| compound | symmetry | system | measured | functional | remark | result |
|---|---|---|---|---|---|---|
| AlGaInP₃ | P3m1, no. 156 | same cell size and shape as InGaAlAs₃ | - | r2SCAN | - | shear modulus (Hill average) 41.35 GPa; Young's modulus (Hill average) 96.88 GPa; elastic constant C11 108.8 GPa; elastic constant C12 22.03 GPa; elastic constant C13 15.38 GPa |
| lanthanum lutetium oxide | P6₃/mmc, no. 194 | - | - | MACE-MPA-0 (machine-learned potential) | - | shear modulus (Hill average) 53.88 GPa; Young's modulus (Hill average) 141.3 GPa; elastic constant C11 198.8 GPa; elastic constant C12 110.2 GPa; elastic constant C13 76.43 GPa; elastic constant C33 203.2 GPa |
| Bi₂Cs | Fd-3m, no. 227 | - | - | PET-OMAD-S (machine-learned potential) | - | shear modulus (Hill average) 13.80 GPa; Young's modulus (Hill average) 35.85 GPa; elastic constant C11 50.19 GPa; elastic constant C12 19.62 GPa; elastic constant C44 12.88 GPa; Poisson's ratio (Hill average) 0.299 |
| cubic cobaltosic oxide | - | - | shear modulus = 83.7 GPa (polycrystal, 295 K, resonant ultrasound spectroscopy), Young's modulus = 219 GPa (polycrystal, 295 K, resonant ultrasound spectroscopy), Poisson's ratio = 0.308 (polycrystal, 295 K, resonant ultrasound spectroscopy), Debye temperature = 525 K (298 K, diffraction, neutron temperature factor) | PET-OMat-S (machine-learned potential) | - | shear modulus (Hill average) 76.32 GPa; Young's modulus (Hill average) 202.2 GPa; Poisson's ratio (Hill average) 0.325; longitudinal speed of sound in a polycrystal 7.036 km/s; transverse speed of sound in a polycrystal 3.586 km/s; elastic Debye temperature 562.4 K |
| RuSi2 | Fm-3m | on the lattice of NiSi2 | - | PET-OMat-S (machine-learned potential) | - | shear modulus (Hill average) 20.69 GPa; Young's modulus (Hill average) 60.59 GPa; elastic constant C11 309.7 GPa; elastic constant C12 266.7 GPa; elastic constant C44 20.18 GPa |
| PtCo₃Fe₄ | P4/mmm, no. 123 | - | - | EAM (force field) | - | shear modulus (Hill average) 77.15 GPa; Young's modulus (Hill average) 206.6 GPa; elastic constant C11 256.9 GPa; elastic constant C12 189.3 GPa; elastic constant C13 192.8 GPa; elastic constant C33 262.0 GPa |
| GaInS₂ | P6₃mc, no. 186 | - | - | PET-MAD-S 1.6+D3(BJ) (machine-learned potential) | - | shear modulus (Hill average) 19.94 GPa; Young's modulus (Hill average) 50.25 GPa; elastic constant C11 95.06 GPa; elastic constant C12 31.23 GPa; elastic constant C13 12.93 GPa; elastic constant C33 41.96 GPa |
| HfMn6Ga6 | P6/mmm | - | - | PET-OMat-S (machine-learned potential) | - | shear modulus (Hill average) 64.11 GPa; Young's modulus (Hill average) 160.8 GPa; elastic constant C11 182.7 GPa; elastic constant C12 78.64 GPa; elastic constant C13 49.60 GPa; elastic constant C33 263.4 GPa |
| Hg₄STe₃ | Pmm2, no. 25 | - | - | PBEsol | - | shear modulus (Hill average) 13.86 GPa; Young's modulus (Hill average) 37.68 GPa; Poisson's ratio (Hill average) 0.360; longitudinal speed of sound in a polycrystal 2.837 km/s; transverse speed of sound in a polycrystal 1.328 km/s; elastic Debye temperature 140.0 K |
| CoZnMn₂Ge₂ | P-6m2, no. 187 | - | - | PET-OMat-S (machine-learned potential) | - | shear modulus (Hill average) 32.36 GPa; Young's modulus (Hill average) 87.45 GPa; elastic constant C11 170.8 GPa; elastic constant C12 118.8 GPa; elastic constant C13 39.04 GPa; elastic constant C33 162.6 GPa |
| AlGaNP | Pmm2, no. 25 | - | - | PBE | - | shear modulus (Hill average) 65.15 GPa; Young's modulus (Hill average) 163.9 GPa; Poisson's ratio (Hill average) 0.258; Vickers hardness (empirical estimate) 9.838 GPa; longitudinal speed of sound in a polycrystal 7.259 km/s; transverse speed of sound in a polycrystal 4.146 km/s |
| CuAu-type GaInAs₂ | - | - | - | PET-OMAD-S+D3(BJ) (machine-learned potential) | - | shear modulus (Hill average) 28.62 GPa; Young's modulus (Hill average) 74.57 GPa; elastic constant C11 108.4 GPa; elastic constant C12 28.72 GPa; elastic constant C13 50.74 GPa; elastic constant C33 89.94 GPa |
| MgTiO3 | Pm-3m | - | - | PBEsol | - | shear modulus (Hill average) 91.31 GPa; Young's modulus (Hill average) 236.8 GPa; elastic constant C11 365.3 GPa; elastic constant C12 108.9 GPa; elastic constant C44 72.56 GPa |
| wurtzite magnesium monoxide | P6₃mc, no. 186 | same cell size and shape as ZnO | unstrained MgO (Fm-3m): shear modulus = 132 GPa (298 K), Young's modulus = 305 GPa (ceramic) | PBEsol | - | shear modulus (Hill average) 49.02 GPa; Young's modulus (Hill average) 130.0 GPa; elastic constant C11 198.9 GPa; elastic constant C12 102.4 GPa; elastic constant C13 86.43 GPa |
| gallium monophosphide | P-6m2, no. 187 | - | GaP (F-43m): shear modulus = 56.5 GPa, Poisson's ratio = 0.305 (298 K); GaP (zincblende, F-43m): Young's modulus = 142.9 GPa (isotropic polycrystal average) | PET-MAD-S 1.6 (machine-learned potential) | - | shear modulus (Hill average) 31.21 GPa; Young's modulus (Hill average) 83.78 GPa; energy relative to the zinc blende structure 660.4 meV/atom; Poisson's ratio (Hill average) 0.342 |
| Zr₃Hf₃CN₅ | P2/m, no. 10 | - | - | PET-MAD-S 1.6 (machine-learned potential) | - | shear modulus (Hill average) 141.1 GPa; Young's modulus (Hill average) 346.4 GPa; Poisson's ratio (Hill average) 0.228; longitudinal speed of sound in a polycrystal 6.254 km/s; transverse speed of sound in a polycrystal 3.714 km/s; elastic Debye temperature 534.0 K |
| NbSiC₂ | P3m1, no. 156 | - | - | PET-MAD-S 1.6 (machine-learned potential) | - | shear modulus (Hill average) 102.7 GPa; Young's modulus (Hill average) 262.7 GPa; elastic constant C11 348.8 GPa; elastic constant C12 89.21 GPa; elastic constant C13 126.9 GPa; elastic constant C33 409.5 GPa |
| NiIrW₂ | Pmmm, no. 47 | - | - | PET-OMat-S (machine-learned potential) | - | shear modulus (Hill average) 114.7 GPa; Young's modulus (Hill average) 303.1 GPa; Poisson's ratio (Hill average) 0.321; longitudinal speed of sound in a polycrystal 4.934 km/s; transverse speed of sound in a polycrystal 2.534 km/s; elastic Debye temperature 347.5 K |
| Sn₂AlLiO₆ | R3, no. 146 | - | - | rigid-ion Morse (force field) | - | shear modulus (Hill average) 72.71 GPa; Young's modulus (Hill average) 190.9 GPa; elastic constant C11 315.1 GPa; elastic constant C12 118.5 GPa; elastic constant C13 94.92 GPa; elastic constant C33 287.0 GPa |
| BiNbLi₂O₆ | R3, no. 146 | - | - | SevenNet-0 (machine-learned potential) | - | shear modulus (Hill average) 23.38 GPa; Young's modulus (Hill average) 62.54 GPa; elastic constant C11 143.8 GPa; elastic constant C12 72.60 GPa; elastic constant C13 21.78 GPa; elastic constant C33 91.01 GPa |
| Mg2Zn3O5 | Imm2 | - | - | rigid-ion Morse (force field) | - | shear modulus (Hill average) 34.61 GPa; Young's modulus (Hill average) 95.86 GPa |
| ScInN2 | C2 | - | - | PET-OMAD-S (machine-learned potential) | - | shear modulus (Hill average) 105.0 GPa; Young's modulus (Hill average) 263.4 GPa |
| SrScGeH | P-6m2 | - | - | PBEsol | - | shear modulus (Hill average) 30.74 GPa; Young's modulus (Hill average) 77.62 GPa; Poisson's ratio (Hill average) 0.263; longitudinal speed of sound in a polycrystal 4.753 km/s; transverse speed of sound in a polycrystal 2.697 km/s; elastic Debye temperature 327.5 K |
| In2GaSb3 | I-4m2 | - | - | PET-OMat-S+D3(BJ) (machine-learned potential) | - | shear modulus (Hill average) 20.53 GPa; Young's modulus (Hill average) 53.35 GPa; elastic constant C11 76.15 GPa; elastic constant C12 21.89 GPa; elastic constant C13 35.71 GPa; elastic constant C33 60.37 GPa |
| NiPtMnCo₂Al₅ | Pm, no. 6 | - | - | SevenNet-l3i5 (machine-learned potential) | - | shear modulus (Hill average) 53.89 GPa; Young's modulus (Hill average) 147.1 GPa; Poisson's ratio (Hill average) 0.364; longitudinal speed of sound in a polycrystal 5.838 km/s; transverse speed of sound in a polycrystal 2.697 km/s; elastic Debye temperature 388.9 K |
| Zr₃SrBa₂O₉ | Pmm2, no. 25 | - | - | rigid-ion Morse (force field) | doubtful | shear modulus (Hill average) 102.5 GPa; Young's modulus (Hill average) 258.5 GPa; Poisson's ratio (Hill average) 0.262; longitudinal speed of sound in a polycrystal 7.336 km/s; transverse speed of sound in a polycrystal 4.169 km/s; elastic Debye temperature 564.0 K |
| MgNaSb | P4/nmm, no. 129 | - | - | PET-MAD-S 1.6 (machine-learned potential) | - | shear modulus (Hill average) 22.85 GPa; Young's modulus (Hill average) 54.30 GPa; elastic constant C11 65.67 GPa; elastic constant C12 2.94 GPa; elastic constant C13 15.53 GPa; elastic constant C33 62.31 GPa |
| GaAlN₂ | R-3m, no. 166 | - | - | PBE | - | shear modulus (Hill average) 163.2 GPa; Young's modulus (Hill average) 396.2 GPa; elastic constant C11 513.8 GPa; elastic constant C12 114.0 GPa; elastic constant C13 65.99 GPa |
| TiLaO₂S | P4/mmm, no. 123 | - | - | PET-OMat-S (machine-learned potential) | - | shear modulus (Hill average) 45.72 GPa; Young's modulus (Hill average) 123.2 GPa; elastic constant C11 265.8 GPa; elastic constant C12 150.2 GPa; elastic constant C13 51.25 GPa; elastic constant C33 213.1 GPa |
| In₃P₂As | I-4m2, no. 119 | - | - | MACE-MPA-0 (machine-learned potential) | - | shear modulus (Hill average) 26.14 GPa; Young's modulus (Hill average) 69.02 GPa; elastic constant C11 105.0 GPa; elastic constant C12 33.55 GPa; elastic constant C13 52.77 GPa; elastic constant C33 86.84 GPa |
| HgLi₂GeO₄ | C222₁, no. 20 | - | - | SevenNet-0+D3(BJ) (machine-learned potential) | - | shear modulus (Hill average) 21.83 GPa; Young's modulus (Hill average) 59.20 GPa; Poisson's ratio (Hill average) 0.356; longitudinal speed of sound in a polycrystal 4.138 km/s; transverse speed of sound in a polycrystal 1.956 km/s; elastic Debye temperature 280.3 K |
| ZnMgO₂ | P3m1, no. 156 | - | - | MACE-MPA-0 (machine-learned potential) | - | shear modulus (Hill average) 43.37 GPa; Young's modulus (Hill average) 116.7 GPa; energy relative to the Pmn21 structure -3.26 meV/atom |